First-principles data

crystal & space group & case & method & remark & result & measured \\
\hline
In2 Pd1 Sc1 & C2/m, #12 & (110)-oriented surface, d$_{slab}$ = 4.5 Å & GGA-PBEsol & - & workfunction 4.0 eV & - \\
Ge1 Hf2 O8 Sn1 & Cmm2, #35 & Ga-on-Sn substitution (Ga$_\text{Sn}$), substitution level 1/4 & r²SCAN & - & substitution energy 1.6 eV & - \\
Ag1 Cu7 & P2/m, #10 & Au-on-Cu substitution (Au$_\text{Cu}$) (site 5 of 5), substitution level 1/28 & BEEF-vdW & doubtful: it includes the strain energy of another functional's geometry & substitution energy -0.1 eV & - \\
Cr1 F1 O4 Y1 & C2/m, #12 & N-on-O substitution (N$_\text{O}$) (site 1 of 3), substitution level 1/16 & HSE & - & lattice parameter along the a axis 9.262 Å; length of lattice vector b 7.137 Å; lattice parameter c 6.647 Å; mean distance between the dopant and the closest atom 1.642 Å; volume change per atom 0.733 % & - \\
Al1 As1 Ga1 Sb1 & Cm, #8 & (010)-oriented surface, d$_{slab}$ = 5.3 Å & HSE & - & workfunction 4.4 eV & - \\
Fe2 Ni2 Pd1 Pt1 & P4/mmm, #123 & (110)-oriented surface, d$_{slab}$ = 5.6 Å & r2SCAN+rVV10 & - & workfunction 4.9 eV & - \\
NiZr & I4/mmm & - & r²SCAN & - & atomic volume 16 Å^3/atom & NiZr (Cmcm): volume 16.65 Å³/atom (diffraction) \\
Hf3 N8 Nb1 Zr3 & R$\bar{3}$m, #166 & neutral interstitial Hf (Hf$_\text{i}$), periodic cell with 30 atoms & r²SCAN & - & maximum host-atom displacement Δr$_{max}$ 0.188 Å & - \\
Mg4NiCu & P4/mcc & Li substituting for Mg, 12.5% Li & PBEsol+DMFT & - & maximum PM-phase persistent d-shell moment 0.027 μ_B; maximum instantaneous local moment of a d shell 0.834 μ_B & - \\
half-Heusler ScNiSb & F$\bar{4}$3m, #216 & (110)-oriented surface, d$_{slab}$ = 12.8 Å & LAK & - & IP 3.9 eV & - \\
Pb8Se3Te5 & P-4m2 & - & GGA-PBEsol & - & calculated largest energy gap near the Fermi level 0.208 eV; calculated highest occupied to lowest unoccupied eigenvalue gap 0.208 eV & - \\
Al2 O4 Sn1 & Ama2, #40 & neutral Sn on the Al site (Sn$_\text{Al}$), periodic cell with 42 atoms & rMS-RPBEl & - & net spin magnetic moment per cell 1 μ_B; max. atomic spin moment m$_s$ 0.286 μ_B & - \\